[vdW-DF-C09] As2Cl2LuV in Pm, two-dimensional (2D) nanosheet, 2L (remark: doubtful): ionization energy = 5.5 eV
[LDA] ordered Zr0.5Ti0.5O2 in I-4m2, bismuth on the titanium site (BiTi), (001)-oriented, in-plane biaxial strain of -1%, 1 of 5 sites doped (remark: doubtful: it includes the strain energy of another functional's geometry): ΔE_sub = 8.1 eV
[PBE] HfNbO4(100) surface in Pmmn, film 7.1 angstroms in thickness: average nearest-neighbor distance = 2.005 angstrom, slab thickness d between the centres of the outermost atoms = 5.652 angstrom, shortest interatomic distance = 1.952 angstrom
[LDA] CdI2-type Br2Fe: magnetic moment per atom = 1.3 μ_B/atom [experiment: saturation moment per atom 1.416 μB (in a saturating field, 4.2 K, magnetization above the metamagnetic transition at 3.15 T)]